Calculated properties

compound	symmetry	case	functional	remark	calculated direct band gap [eV]	experiment
trigonal Mg2CaSb2	P-3m1, #164	-	PBEsol	-	1.356	-
tetragonal B2AsBi	P-4m2, #115	on the lattice of B2AsSb	PBE+SOC	doubtful: the gap is so narrow that the bands may be crossed or inverted	0.582	-
cubic diberyllium carbide	Fm-3m, #225	at 10 GPa	RPBE	-	4.206	-
ceria (ceric oxide)	-	-2% uniaxial strain along [111]	optB88-vdW	-	1.795	unstrained CeO2 (fluorite, Fm-3m): smallest direct gap = 3.37 eV (powder, diffuse reflectance)
orthorhombic B2NP	Amm2, #38	-	PBE+D3	-	1.313	-
trigonal AlInScN3	P3m1, #156	on the lattice of ScInGaN3	PBEsol0	-	4.229	-
zinc blende ZnSe	F-43m, #216	+2% biaxial strain in the (001) plane, other dimensions held	PBEsol	-	1.039	unstrained ZnSe (F-43m): band gap = 2.8 eV (0 K)
orthorhombic AlIn2ScN4	Cmmm, #65	-	PBE0	-	2.941	-
fluorite-type SrCl2	Fm-3m	+0.5% biaxial strain in the (110) plane	PBE0@PBE	-	7.617	unstrained SrCl2 (Fm-3m): band gap = 7.5 eV (Cl K and L2)
trigonal GaIn2N3	P-3m1, #164	-	HSE06@PBE	-	1.571	-
cubic aluminum monophosphide	-	+2.25% shear strain between [001] and [110]	PBEsol	-	3.001	unstrained AlP (cubic, F-43m): smallest direct gap = 3.6 eV (4.2 K, at Γ point)
zinc blende tin monocarbide	-	-	HSEsol	-	1.633	-
β-carborundum	-	+2% uniaxial strain along [001]	HSE06@PBE	-	5.721	unstrained SiC (cubic, F-43m): smallest direct gap = 6.0 eV (300 K)
trigonal Al2GaN3	P3m1, #156	-	HSE06	-	4.314	Al2GaN3 (alloy, P63mc): band gap = 4.87 eV (film, optical transmittance and reflectance)
α-alane (aluminum trihydride)	-	at 4.5 GPa	HSE06@PBE	-	4.294	AlH3 (R-3c) at ambient pressure: optical gap = 3.72 eV (powder, UV-vis diffuse reflectance absorption edge)
trigonal ordered In0.5Al0.5P	P3m1, #156	-	r2SCAN	-	2.066	In0.5Al0.5P (alloy, F-43m): smallest direct gap = 2.61 eV (film, 6e+17 carriers per cm³, p-type cladding layer in laser structure, photoreflectance)
marcasite-type FeSe2	Pnnm	at 4 GPa	PBE	-	1.016	-
cadmium germanium diphosphide chalcopyrite	-	-	HSE06@PBE	-	1.618	band gap = 1.72 eV (chalcopyrite, 300 K, direct, undoped)
antifluorite dilithium selenide	-	+1.6% uniaxial strain along [001], other dimensions held	GW (G₀W₀@PBE)	-	5.013	-
wurtzite boron monophosphide	-	-	GW (G₀W₀@PBE)	-	3.588	BP (F-43m): smallest direct gap = 4.25 eV (film, photo- and electroreflectance)
cubic boron monoarsenide	-	-	GLLB-SC	-	3.861	smallest direct gap = 4.12 eV (298 K, ellipsometry)
zinc blende indium monophosphide	F-43m, #216	-	PBEsol	-	0.558	band gap = 1.35 eV (cubic (-43m))
zinc blende cadmium(II) telluride	-	at 2 GPa	r2SCAN+D4	-	1.340	CdTe (zinc blende, F-43m) at ambient pressure: band gap = 1.5 eV
YScAl2N4	P4mm	-	HSE03	-	1.053	-